First-principles data

| Crystal | Symmetry | Case | expt. | Functional | Remark | Highest Γ-point phonon frequency [cm⁻¹] |
|---|---|---|---|---|---|---|
| ZnAl2O4 spinel | Fd-3m | -2.25% uniaxial strain along [110], other dimensions held | unstrained ZnAl2O4 (Fd-3m): highest zone-centre phonon 758 cm⁻¹ (single crystal, Raman) | DFT-r2SCAN | without LO-TO splitting | 803 |
| PdNi2Zn | P4/mmm | - | - | DFT-r2SCAN | without LO-TO splitting | 256 |
| BiAsO4 | I41/a | - | - | PET-MAD-S 1.6 (machine-learned potential) | without LO-TO splitting | 797 |
| Ca4Bi6O13 | Amm2 | at 5 GPa | - | DFT-HSE06 | without LO-TO splitting | 706 |